First-principles data

We ran DFT (LDA) on GeSi₄Sn (Cm, no. 8) and found that its enthalpy of formation is 0.06 eV per atom.
When TiSnS2Se2 (P1) is calculated with rVV10 (remark: doubtful: it relaxed to a cell whose proportions differ from the given one's by over 8%), the density of states within about 0.4 eV of the Fermi energy is 0.304 states/eV per atom.
We ran PET-MAD-S 1.6 (machine-learned potential) on AgLiSc₂Se₃Te (P1, no. 1) and found that its polycrystalline shear modulus in the Voigt-Reuss-Hill approximation is 6.80 GPa, its Young's modulus (Voigt–Reuss–Hill average) is 19.19 GPa, its VRH Poisson's ratio is 0.411, its polycrystalline longitudinal sound velocity is 3.296 km/s, its speed of sound (shear waves, polycrystal) is 1.283 km/s and its θD from the mean sound velocity is 141.6 K.
We ran DFT (PBEsol) on BeS₂Zn (P4̄m2, no. 115) and found that its enthalpy of formation is -0.94 eV per atom.
When In3GaN2As2 (Cmm2) is calculated with hybrid DFT (HSE06), the calculated Eg is 0.00 eV.
We ran hybrid DFT (HSE06) on CGeSi₄ (Imm2, no. 44) and found that its average volume per atom is 17.0 A^3/atom.
We ran DFT (r2SCAN) on Al6P3SbAs2 (Cm) (on the lattice of Ga6P3SbAs2) and found that its lowest zone-center optical phonon frequency (negative if imaginary) is 64.33 cm^-1.
We ran PET-OMat-S (machine-learned potential) on GeIrLaN (P4/nmm, no. 129) and found that its lowest zone-center optical phonon frequency (negative if imaginary) is 61.70 cm^-1.
When BIn₄Sb₅ (Imm2, no. 44) is calculated with N12, the density of states within about 0.2 eV of the Fermi energy is 0.050 states/eV per atom.
We ran MACE-MPA-0 (machine-learned potential) on BeCd₂S₂Se₂Zn (Pm, no. 6) and found that its average volume per atom is 23.2 A^3/atom.
When GaS (R3̄m, no. 166) (shear strain of +2.25% between the [11̄00] and [0001] directions) is calculated with HSE06+D3(BJ), the calculated smallest direct gap is 2.616 eV. Measurements on GaS (3-layer polytype, R-3m) find a band gap of 2.55 eV (film, room-temperature photoluminescence).
When SrHg2Ge2 (I4/mmm) (on the lattice of SrHg2In2) is calculated with PET-OMAD-S (machine-learned potential) (remark: without LO-TO splitting), the highest Γ-point phonon frequency is 111 cm^-1.
When Al₂N₄SnZn (I4̄, no. 82) is calculated with PET-OMAD-S+D3(BJ) (machine-learned potential), the lowest zone-center optical phonon frequency (negative if imaginary) is 160.7 cm^-1, the average lattice thermal conductivity at room temperature is 46.59 W/mK, the κ_lat ⊥ c at room temperature is 46.51 W/mK, the c-axis component of the lattice thermal conductivity tensor at room temperature is 46.75 W/mK and the κl,avg (300 K, no isotope scattering) is 50.97 W/mK.
We ran MACE-MPA-0 (machine-learned potential) on GeO2 (I-4) and found that its enthalpy of formation is -1.79 eV per atom. In the lab, GeO2 (amorphous) shows a formation enthalpy of -128.3 kcal/mol (298 K, glass).
When At₂H₄Li₅Rb (C222, no. 21) is calculated with DFT (PBEsol), the lowest zone-center optical phonon frequency (negative if imaginary) is -244.4 cm^-1, the mean clamped-ion dielectric constant is 4.628 and the static refractive index n(0) averaged over directions is 2.151.
We ran hybrid DFT (HSE06) on GaIn₃Mg₂O₈ (R3̄m, no. 166) (at the lattice parameters of Cd₂In₃GaO₈) and found that its calculated Eg is 3.12 eV.
When AsGaIn₄Sb₄ (R3m, no. 160) is calculated with PET-MAD-S 1.6 (machine-learned potential), the lowest zone-center optical phonon frequency (negative if imaginary) is 27.68 cm^-1.
When Mg₂S₄TeZn₃ (R3m, no. 160) is calculated with DFT (PBEsol), the enthalpy of formation is -0.87 eV per atom.
We ran sX-LDA on BaHBrCl (Pm) (+1% biaxial strain in the (001) plane, other dimensions held) and found that its calculated smallest direct gap is 5.664 eV.
When Ba₃OSSe₃Si (Cm, no. 8) is calculated with DFT (r2SCAN), the average volume per atom is 30.1 A^3/atom.
We ran HISS+SOC on Al₃CuGe₂La₃ (P6̄2m, no. 189) and found that its calculated Eg is 0.00 eV.
We ran r²SCAN+SOC on AlCTiW (P3̄m1, no. 164) and found that its enthalpy of formation is -0.43 eV per atom.
When Hg₂MgO₄Zn (P1̄, no. 2) is calculated with AFQMC, the cohesive energy (E_coh) is 3.163 eV per atom.
We ran HISS on In₂Se₄Zn (P4̄2m, no. 111) and found that its bulk modulus K is 41 GPa.
When ScNbP2 (R3m) is calculated with DFT (PBEsol) (remark: without LO-TO splitting), the highest Γ-point phonon frequency is 407 cm^-1.
When Na₂Sc₂SeTe₃ (C2, no. 5) is calculated with DFT (PBEsol), the ρ_calc is 3.763 g/cc, the mean nearest-neighbour distance is 2.715 Å, the lattice constant a is 11.89 Å, the b is 7.409 Å, the c is 7.352 Å and the β (conventional cell) is 125.5 degrees.
When BaAl2O4 (C2) is calculated with optB88-vdW, the calculated Eg is 4.00 eV. When BaAl2O4 (P63) is measured, the optical gap is 6.5 eV (roughly, at 10 K, by ultraviolet excitation spectroscopy, on a powder).
When HfOSn (P3m1, no. 156) is calculated with r²SCAN+rVV10, the enthalpy of formation is -1.65 eV per atom.
When HfTe₂ (P6₃mc, no. 186) (biaxial ε∥ = -2%, (0001) plane) is calculated with rVV10, the lowest zone-center optical phonon frequency (negative if imaginary) is 16.58 cm^-1.
We ran PET-OMat-S+D3(BJ) (machine-learned potential) on I₄MgV (R3̄m, no. 166) (remark: without LO-TO splitting) and found that its highest Γ-point phonon frequency is 288 cm^-1.
We ran DFT (r2SCAN) on Ta2RuAlN2 (P4/nmm) and found that its average volume per atom is 12.6 A^3/atom.
We ran PBEsol+D3(BJ) on S₂Sr (I4/mcm, no. 140) (pressure: 3 GPa) and found that its calculated Eg is 1.02 eV. As measured, S2Sr (C2/c) has a band gap of 2.47 eV (nanostructure, diffuse reflectance).